First-principles data

Crystal, Space group, System, Theory, Remark, Result, expt.
beryllium cadmium sulfide (BeCd6S7), "R3m, rhombohedral", -, PET-OMat-S (machine-learned potential), -, lowest optical phonon at the zone centre (negative if imaginary) 24.37 cm⁻¹, -
CaRhO3, Cmcm, -, PBEsol, -, density of states within about 0.2 eV of the Fermi level 0.470 states/eV per atom; spin polarisation near the Fermi level -33.96 %; largest spin moment on one atom 0.545 μB, -
PbCdSSe, "Cm, monoclinic", -, PBEsol, -, mean distance from the Cd site to its first shell of neighbours 2.753 Å, -
MnP-type ZrTe, "Pnma, orthorhombic", -, r2SCAN, -, volume 25 Å³ per atom, "volume = 24.20 Å³/atom (293 K, diffraction)"
intermetallic NbCu3, "Fm-3m, cubic", -, LDA, doubtful: it includes the strain energy of another functional's geometry, formation energy 0.1 eV per atom, -
Ba5LiZn4, P4/mmm, -, PBEsol, -, elastic constant C33 27.42 GPa; elastic constant C44 16.23 GPa; Poisson's ratio (Hill average) 0.220; longitudinal speed of sound in a polycrystal 2.824 km/s; transverse speed of sound in a polycrystal 1.692 km/s; elastic Debye temperature 173.3 K, -
Nb2Re2S7Te, "Pm, monoclinic", +1.5% [010] uniaxial strain, rVV10, -, computed smallest direct gap 0.923 eV, -
Bi3SbSeTe5, Pm, -, HSEsol, -, computed smallest direct gap 0.519 eV, -
palladium tin fluoride (PdSnF6), "R-3m, rhombohedral", -, PBEsol, -, mean electron effective mass 0.52 electron masses, -
intermetallic MnRh2In, "P4/mmm, tetragonal", +2% (001) biaxial strain, WC, -, density of states within about 0.2 eV of the Fermi level 0.736 states/eV per atom; mean Fermi velocity 2.383 10⁵ m/s; spin polarisation near the Fermi level 63.75 %; largest spin moment on one atom 3.697 μB, -
Y2AsSb, "P3m1, trigonal", -, PBEsol, -, volume 27 Å³ per atom, -
calcium titanium chloride (CaTiCl6), "R-3, rhombohedral", -, PBEsol, -, transverse speed of sound in a polycrystal 2.206 km/s; elastic Debye temperature 250.7 K, -
intermetallic WCo2Ni, "I4/mmm, tetragonal", at p = 5 GPa, vdW-DF2, -, computed band gap 0.0 eV, -
rubidium cadmium germanide (Rb2CdGe), "Cmcm, orthorhombic", -, PBEsol, -, formation energy -0.1 eV per atom, -
intermetallic Fe2Mn3Pt, "P-3m1, trigonal", -2.4% (0001) biaxial strain, PBEsol, doubtful, energy relative to the unstrained cell 22.17 meV/atom, -
PbCdF4, P4/mmm, at 20 GPa, mBEEF, -, volume 13 Å³ per atom, -